{"formula": "ScPtCo4", "sg": "F-43m", "xc": "r2SCAN", "remark": "without LO-TO splitting", "highest phonon wavenumber at q = 0 (without LO–TO splitting) [cm-1]": 310}
{"formula": "Sc4GeO8", "sg": "C2/m", "xc": "PBEsol", "remark": "without LO-TO splitting", "highest phonon wavenumber at q = 0 (without LO–TO splitting) [cm-1]": 700}
{"formula": "WTaAl2 intermetallic", "sg": "Cmmm", "xc": "PET-OMAD-S (machine-learned potential)", "remark": "without LO-TO splitting", "highest phonon wavenumber at q = 0 (without LO–TO splitting) [cm-1]": 343}
{"formula": "CaPd2Sn intermetallic", "sg": "R-3m", "case": "+4.5% uniaxial strain along [1-100]", "xc": "r2SCAN", "remark": "without LO-TO splitting", "highest phonon wavenumber at q = 0 (without LO–TO splitting) [cm-1]": 219}
{"formula": "VNbMo4 intermetallic", "sg": "P-3m1", "xc": "HSE06", "remark": "without LO-TO splitting", "highest phonon wavenumber at q = 0 (without LO–TO splitting) [cm-1]": 306}
{"formula": "Y4Au3Li", "sg": "P4/mmm", "case": "+2.4% biaxial strain in the (001) plane, other dimensions held", "xc": "r2SCAN", "remark": "without LO-TO splitting", "highest phonon wavenumber at q = 0 (without LO–TO splitting) [cm-1]": 301}
{"formula": "Ag2CdGeS4", "sg": "I-4", "case": "+2.25% biaxial strain in the (001) plane", "xc": "HSE06", "remark": "without LO-TO splitting", "highest phonon wavenumber at q = 0 (without LO–TO splitting) [cm-1]": 375}
{"formula": "fluorite-type PtIn2", "case": "-1.2% biaxial strain in the (111) plane", "xc": "HSE06", "remark": "without LO-TO splitting", "highest phonon wavenumber at q = 0 (without LO–TO splitting) [cm-1]": 144}
{"formula": "LaIr2Al2", "sg": "I4/mmm", "xc": "MACE-MPA-0 (machine-learned potential)", "remark": "without LO-TO splitting", "highest phonon wavenumber at q = 0 (without LO–TO splitting) [cm-1]": 344}
{"formula": "Pd4Ga intermetallic", "sg": "Cmmm", "case": "on the lattice of Pd4Si", "xc": "PET-OMat-S (machine-learned potential)", "remark": "without LO-TO splitting", "highest phonon wavenumber at q = 0 (without LO–TO splitting) [cm-1]": 255}
{"formula": "Pd2AgZn intermetallic", "sg": "P4/mmm", "xc": "PET-OMat-S (machine-learned potential)", "remark": "without LO-TO splitting", "highest phonon wavenumber at q = 0 (without LO–TO splitting) [cm-1]": 199}
{"formula": "In2PdNi", "sg": "P4/mmm", "xc": "PET-OMat-S (machine-learned potential)", "remark": "without LO-TO splitting", "highest phonon wavenumber at q = 0 (without LO–TO splitting) [cm-1]": 179}
{"formula": "TaPt intermetallic", "sg": "Cmcm", "xc": "PBEsol", "remark": "without LO-TO splitting", "highest phonon wavenumber at q = 0 (without LO–TO splitting) [cm-1]": 194}
{"formula": "boron monophosphide", "sg": "P42/mnm", "xc": "PBEsol", "remark": "without LO-TO splitting", "highest phonon wavenumber at q = 0 (without LO–TO splitting) [cm-1]": 859, "measured": "BP (zinc blende, F-43m): highest zone-centre phonon = 794 cm⁻¹ (300 K, Raman scattering)"}
{"formula": "Zr3SiSe", "sg": "Cmcm", "xc": "r2SCAN", "remark": "without LO-TO splitting", "highest phonon wavenumber at q = 0 (without LO–TO splitting) [cm-1]": 350}
{"formula": "palladium silver gallium phosphide (Pd4AgGaP)", "sg": "P4/mmm", "xc": "HSE06", "remark": "without LO-TO splitting", "highest phonon wavenumber at q = 0 (without LO–TO splitting) [cm-1]": 321}
{"formula": "BaMg2AgAl intermetallic", "sg": "I4mm", "xc": "HSE06", "remark": "without LO-TO splitting", "highest phonon wavenumber at q = 0 (without LO–TO splitting) [cm-1]": 256}
{"formula": "disilver carbonate", "sg": "P21/m", "case": "-0.75% biaxial strain in the (010) plane", "xc": "HSE06", "remark": "without LO-TO splitting", "highest phonon wavenumber at q = 0 (without LO–TO splitting) [cm-1]": 1561}
{"formula": "hexagonal C40 titanium disilicide", "xc": "r2SCAN", "remark": "without LO-TO splitting", "highest phonon wavenumber at q = 0 (without LO–TO splitting) [cm-1]": 393}
{"formula": "TaAgAl intermetallic", "sg": "Imma", "xc": "PET-OMat-S (machine-learned potential)", "remark": "without LO-TO splitting", "highest phonon wavenumber at q = 0 (without LO–TO splitting) [cm-1]": 458}
{"formula": "Y6SbAs3Se2", "sg": "C2", "xc": "PET-OMAD-S (machine-learned potential)", "remark": "without LO-TO splitting", "highest phonon wavenumber at q = 0 (without LO–TO splitting) [cm-1]": 220}
{"formula": "molybdenum platinum selenide (MoPtSe4)", "sg": "P-6m2", "xc": "rVV10", "remark": "without LO-TO splitting", "highest phonon wavenumber at q = 0 (without LO–TO splitting) [cm-1]": 307}
{"formula": "NiTi", "sg": "P21/m", "case": "-2% uniaxial strain along [100]", "xc": "HSE06", "remark": "without LO-TO splitting", "highest phonon wavenumber at q = 0 (without LO–TO splitting) [cm-1]": 262}
{"formula": "niobium monotelluride", "sg": "P-6m2", "xc": "optB88-vdW", "remark": "without LO-TO splitting", "highest phonon wavenumber at q = 0 (without LO–TO splitting) [cm-1]": 214}
{"formula": "silicon(IV) oxide", "sg": "P21/c", "xc": "r²SCAN+D3(BJ)-ATM", "remark": "without LO-TO splitting", "highest phonon wavenumber at q = 0 (without LO–TO splitting) [cm-1]": 1217, "measured": "SiO2 (rutile (stishovite), P42/mnm): highest zone-centre phonon = 967 cm⁻¹ (Raman scattering)"}
{"formula": "GeBi2Te4", "sg": "R-3m", "case": "-1% uniaxial strain along [0001]", "xc": "GFN1-xTB (tight binding)", "remark": "without LO-TO splitting", "highest phonon wavenumber at q = 0 (without LO–TO splitting) [cm-1]": 179, "measured": "unstrained GeBi2Te4 (R-3m): highest zone-centre phonon = 159.8 cm⁻¹ (single crystal, 4 K, Raman scattering)"}
{"formula": "ordered Rb0.5Na0.5CaP", "sg": "P4mm", "xc": "PBEsol", "remark": "without LO-TO splitting", "highest phonon wavenumber at q = 0 (without LO–TO splitting) [cm-1]": 263}
{"formula": "ordered MgS0.25Se0.75", "sg": "Pm-3m", "case": "+0.8% uniaxial strain along [110]", "xc": "PBEsol", "remark": "without LO-TO splitting", "highest phonon wavenumber at q = 0 (without LO–TO splitting) [cm-1]": 245}
{"formula": "PdSbAs", "sg": "Pmn21", "case": "+1.6% biaxial strain in the (001) plane", "xc": "r2SCAN", "remark": "without LO-TO splitting", "highest phonon wavenumber at q = 0 (without LO–TO splitting) [cm-1]": 219}
{"formula": "B2NP", "sg": "Pmn21", "case": "-0.75% uniaxial strain along [010]", "xc": "PBEsol", "remark": "without LO-TO splitting", "highest phonon wavenumber at q = 0 (without LO–TO splitting) [cm-1]": 1009}
{"formula": "Cu2HgSnSe2Te2", "sg": "Fmm2", "case": "-0.5% uniaxial strain along [010]", "xc": "r2SCAN", "remark": "without LO-TO splitting", "highest phonon wavenumber at q = 0 (without LO–TO splitting) [cm-1]": 209}
{"formula": "LaPd2In intermetallic", "sg": "R-3m", "xc": "HISS", "remark": "without LO-TO splitting", "highest phonon wavenumber at q = 0 (without LO–TO splitting) [cm-1]": 168}